Simulation summary

tetragonal Zr2CaBaO6 (P4/mmm, no. 123); DFT-PBE; lattice constant a: 4.176 Å; lattice constant c: 8.348 Å; density: 5.200 g/cm³; mean distance to the nearest neighbour: 2.244 Å; shortest distance from O to its first shell of neighbours: 2.038 Å; longest distance from O to its first shell of neighbours: 2.135 Å
monoclinic Sn4Ge3C (Pm, no. 6); PET-OMAD-S (machine-learned potential); formation energy: 0.37 eV/atom
rhombohedral bismuth telluride (R-3m, no. 166); GFN1-xTB (tight binding); elastic constant C44: 33.85 GPa; Poisson's ratio (Hill average): 0.366; vs expt.: C44 27.4 GPa (at room temperature, on a single crystal)
monoclinic V3TlO2F6 (P2_1/c, no. 14); PBE+U; largest spin moment on one atom: 1.950 μB
α-Ga2O3 (R-3c); DFT-PBEsol; calculated smallest direct gap: 2.952 eV; vs expt.: smallest direct gap 5.3 eV (α (corundum))
18R-zinc sulfide, started as R3m (form 1); DFT-PBE; calculated band gap: 2.04 eV; vs expt.: ZnS (sphalerite, F-43m): band gap 3.54 eV (298 K)
Ge2Y2Te5 (P-3m1), -1.5% uniaxial strain along [1-100], other dimensions held; rev-vdW-DF2; calculated band gap: 0.88 eV
trigonal Ti3O (P312, no. 149), +2% biaxial strain in the (0001) plane, other dimensions held; DFT-PBEsol; density of states within about 0.4 eV of the Fermi level: 0.673 states/eV per atom; energy relative to the unstrained cell: 12.21 meV/atom; mean in-plane stress, positive in tension: 7.090 GPa
rhombohedral ordered Zn0.5Cd0.5Te (R3m, no. 160), +1.5% biaxial strain in the (0001) plane; DFT-PBE; energy relative to the unstrained cell: 2.955 meV/atom; mean in-plane stress, positive in tension: 1.044 GPa
HfZrC2 (R-3m), -1% biaxial strain in the (0001) plane; PET-MAD-S 1.6 (machine-learned potential); lowest optical phonon at the zone centre (negative if imaginary): 139.8 cm⁻¹
trigonal In3P2As (P3m1, no. 156), +1.5% biaxial strain in the (0001) plane; GW (G0W0@PBE); calculated smallest direct gap: 0.708 eV
CdZnSSe (P3m1), -0.75% biaxial strain in the (0001) plane; Stillinger-Weber (force field); energy relative to the unstrained cell: 1.134 meV/atom; mean in-plane stress, positive in tension: -1.023 GPa